Calculated properties

| crystal | symmetry | system | lab value | functional | atomic volume [A^3/atom] |
|---|---|---|---|---|---|
| TiAgGa2 | P4/mmm, No. 123 | - | - | HSE06 | 16.0 |
| CuAu-ordered CuAlS2 | - | pressure: 9 GPa | CuAlS2 (I-42d) at ambient pressure: volume 18.38 Å³/atom (diffraction) | r²SCAN | 16.8 |
| WAs2 | C2/m, No. 12 | +1% [010] uniaxial strain | - | OFR2 | 17.0 |
| ZrTiSnS6 | P3m1 | - | - | HSE06+D3(BJ) | 20.4 |
| Ga4P3As | P3m1, No. 156 | (11-20)-plane biaxial strain: -1% | - | PET-MAD-S 1.6 (machine-learned potential) | 20.6 |
| CsRb2KH4 | P4/mmm | -1.5% biaxial strain in the (001) plane | - | revTPSS | 27.2 |
| SrPtNi | Imma | - | - | r²SCAN | 18.3 |
| Ta3In | P4/mmm, No. 123 | +2.4% [001] uniaxial strain | - | rMS-RPBEl | 18.8 |
| B8 AlP | - | pressure: 8 GPa | - | OFR2 | 15.0 |
| Zn5S3SeTe | Imm2 | - | - | Stillinger-Weber (force field) | 22.3 |
| Nb2GaC MAX phase | P6_3/mmc, No. 194 | - | - | PBEsol | 14.2 |
| W3Al4 | I4/mmm, No. 139 | - | - | TM | 15.2 |
| BaSrSe2O6 | R-3, No. 148 | - | - | rMS-RPBEl | 19.4 |
| MgCd2Zn3Te6 | P3m1, No. 156 | - | - | HSE06 | 31.9 |
| RbK2Br3 | P-3m1 | - | - | HSE06 | 38.8 |
| VPd2Pt | P4/mmm, No. 123 | - | - | MACE-MPA-0 (machine-learned potential) | 15.0 |
| HCoO2 | Cmc21 | - | HCoO2 (P63/mmc): volume 7.77 Å³/atom (diffraction) | r2SCAN+rVV10 | 7.8 |
| β-HgS | - | -0.5% [001] uniaxial strain | unstrained HgS (F-43m): volume 25.05 Å³/atom (diffraction) | HSEsol | 25.1 |
| Pd2B | Pnnm | -3.6% biaxial strain in the (100) plane | unstrained Pd2B (Pnnm): volume 12.47 Å³/atom (diffraction) | HSE06 | 12.2 |
| CdZn5STe2Se3 | Cm, No. 8 | - | - | r²SCAN | 25.0 |
| TaNb2Cr2Mo | Cmmm, No. 65 | (010)-plane biaxial strain: +1.2% | - | CHGNet 0.3.0 (machine-learned potential) | 15.9 |
| La2YHf | Pmmm, No. 47 | - | - | rev-vdW-DF2 | 30.1 |
| AgZnPO4 | I-4, No. 82 | (001)-plane biaxial strain: +1.6% | unstrained AgZnPO4 (P21/c): volume 14.08 Å³/atom (296 K, diffraction) | r2SCAN+D3(BJ) | 14.0 |
| Hf2RuCu | P4/mmm, No. 123 | - | - | PBEsol | 16.5 |
| K2NaLiSSe | Pmm2, No. 25 | - | - | r2SCAN+SOC | 25.3 |
| Zn4SSe2Te | Amm2, No. 38 | - | - | Stillinger-Weber (force field) | 23.6 |
| WMo2Al | P42/mmc | - | - | PET-OMAD-S (machine-learned potential) | 15.0 |
| K4H4TeSSe2 | Cm | - | - | PBEsol | 25.5 |
| NbO-type WN | - | - | WN (P-6m2): volume 10.23 Å³/atom (diffraction) | LDA | 11.2 |
| LiBaZnF6 | P312, No. 149 | - | - | mBEEF | 14.7 |
| MgIn2GeO6 | R-3, No. 148 | - | - | PBEsol | 11.0 |
| MgLaSn | P6_3/mmc, No. 194 | - | - | SevenNet-0 (machine-learned potential) | 28.6 |